Simulation summary

r2SCAN+D4 gives Pt5C2O2Cl10 (P1, no. 1) a formation enthalpy of -0.6 eV per atom. HSE06 predicts that BiSnCs (P63mc, no. 186) has a formation enthalpy of -0.3 eV per atom. r2SCAN gives Cu2LaAs2 (I4/mmm, no. 139) a formation enthalpy of -0.8 eV per atom. PBE predicts that SnCr2O6 (P42/mnm, no. 136) has a formation enthalpy of -1.7 eV per atom. r2SCAN predicts that K2Cd(N3)4 (I-42m) has a formation enthalpy of 0.2 eV per atom. r2SCAN gives MgK4Te3O12 (R-3m, no. 166) a formation enthalpy of -1.6 eV per atom. r2SCAN predicts that ordered Na0.5Li0.5TaS2 (P-3m1, no. 164) has a formation enthalpy of -1.4 eV per atom. In experiments on K2WCl6 (Fm-3m), the formation enthalpy is -1380 kJ/mol (single crystal, 298 K). r2SCAN+U+rVV10 predicts that K2WCl6 (I4/mmm) has a formation enthalpy of -1.6 eV per atom. r2SCAN+U gives AuFe2CsO5 (Cmme, no. 67) a formation enthalpy of -1.2 eV per atom. PBE predicts that Co3Na2S6 (P-31m, no. 162) has a formation enthalpy of -0.6 eV per atom. PBE predicts that V2Er3B10 (P6/mmm, no. 191) has a formation enthalpy of -0.7 eV per atom. r2SCAN+rVV10 gives NaNb3Se6 (P-62m) a formation enthalpy of -1.1 eV per atom. When Ca2Si (Pnma) is measured, the formation enthalpy is -168 kJ/mol (powder, 298 K, Knudsen effusion mass spectrometry and microbalance). PBEsol gives orthorhombic Ca2Si (Pnma) a formation enthalpy of -0.5 eV per atom. r2SCAN predicts that full-Heusler SnNi2Sc has a formation enthalpy of -0.5 eV per atom. r2SCAN gives FeSeI (Cc, no. 9) a formation enthalpy of -0.3 eV per atom. r2SCAN gives Co4MnLu (P63mc, no. 186) a formation enthalpy of -0.2 eV per atom. HSE06 gives CrMnLiF6 (P42nm, no. 102) a formation enthalpy of -3.0 eV per atom. r2SCAN gives Sn2AuRhTh2 (P63mc, no. 186) a formation enthalpy of -0.8 eV per atom. r2SCAN predicts that OsReW2B2 (Fmm2, no. 42) has a formation enthalpy of -0.2 eV per atom. r2SCAN+rVV10 gives Co2O2(OH)2·H2O (P1, no. 1) (spin polarization neglected) a formation enthalpy of -1.2 eV per atom. r2SCAN+rVV10 gives CsCoFeF7 (P4/n) a formation enthalpy of -2.6 eV per atom. r2SCAN+D4 predicts that GaZn2SbN4 (Pmn21, no. 31) has a formation enthalpy of -0.2 eV per atom. r2SCAN+rVV10 gives AuAg2SbTe3 (Cc, no. 9) a formation enthalpy of -0.1 eV per atom. PBE gives Ag9Tl5Te6 (P312, no. 149) a formation enthalpy of -0.1 eV per atom.